Measurements on B2O3 (P3121) find a volume of 9.05 Å³/atom (diffraction). We ran r2SCAN on monoclinic B2O3 [Cc] and found that its cell volume per atom is 22.6 Å³/atom. When orthorhombic GaAuCs [Cmce] is calculated with r2SCAN, the formation energy from the elements is -0.19 eV atom⁻¹. When tetragonal BeZrSi [I41md] is calculated with r2SCAN, the bulk modulus K is 144 GPa. When Ti2VCl6 [C2/m] is calculated with r2SCAN+U+rVV10, the calculated energy band gap is 2.10 eV. When Cs2LiCoCl6 [R-3m] is calculated with r2SCAN+rVV10, the cell volume per atom is 24.8 Å³/atom. When LaVO3 [Pnma] is calculated with r2SCAN+rVV10, the formation energy from the elements is -3.36 eV atom⁻¹. We ran r2SCAN on orthorhombic Bi4PtPd5 [Pmm2] (no spin) and found that its formation energy from the elements is -0.22 eV atom⁻¹. When monoclinic PdNiAc2O6 [P21/c] is calculated with r2SCAN+U, the formation energy from the elements is -2.42 eV atom⁻¹. When triclinic CuFe2As2O10H2 [P-1] is calculated with r2SCAN+U, the formation energy from the elements is -1.41 eV atom⁻¹. When avogadrite (KBF4) [Pnma] is calculated with r2SCAN, the magnetic moment is 0.00 μB/atom. In the lab, SrCu2GeSe4 (Ama2) shows a density of 5.279 g/cm³ (orthorhombic, single crystal, from X-ray cell). We ran r2SCAN on SrCu2GeSe4 [Ama2] and found that its density is 5.24 g/cc, its signed distance to the hull of all other phases (positive above) is 12 meV per atom and its cohesive energy per atom is 3.76 eV atom⁻¹. We ran r2SCAN linear response, Monte Carlo on monoclinic TcReCa2O6 [P21/c] (transition: Curie) and found that its Curie temperature from linear-response exchange parameters is 683 K. We ran r2SCAN+rVV10 on K2HgSn [Cmcm] and found that its cell volume per atom is 36.5 Å³/atom. When orthorhombic HgLuTlTe3 [Cmcm] is calculated with HSE06, the calculated energy band gap is 1.47 eV. When CsCaGeSe3 [P-31m] is calculated with PBE, the cell volume per atom is 34.0 Å³/atom. When NiFe2TcO6 [R3] is calculated with r2SCAN+U, the cell volume per atom is 10.3 Å³/atom. We ran HSE06 on CuFeBr4 [P-42c] and found that its magnetic moment is 0.00 μB/atom. When Sc2AlO3N [R3m] is calculated with r2SCAN, the formation energy from the elements is -3.15 eV atom⁻¹. We ran r2SCAN on rhombohedral Ta3C2N [R3m] and found that its formation energy from the elements is -0.81 eV atom⁻¹. We ran r2SCAN on orthorhombic Sn4CoLa2 [Amm2] and found that its magnetic moment is 0.00 μB/atom. Measurements on CoSO4 (Pnma) find a volume of 11.45 Å³/atom (diffraction). When beta-CoSO4 is calculated with r2SCAN+U, the cell volume per atom is 11.4 Å³/atom. When tetragonal ZrOF2 [P4/mmm] is calculated with r2SCAN+rVV10, the density is 3.48 g/cc, the signed distance to the hull of all other phases (positive above) is 195 meV per atom and the cohesive energy per atom is 6.44 eV atom⁻¹. We ran r2SCAN on orthorhombic CN [Pnnm] and found that its calculated energy band gap is 4.13 eV. We ran r2SCAN+D4 on orthorhombic CPNF2 [Pmn21] and found that its formation energy from the elements is -0.96 eV atom⁻¹.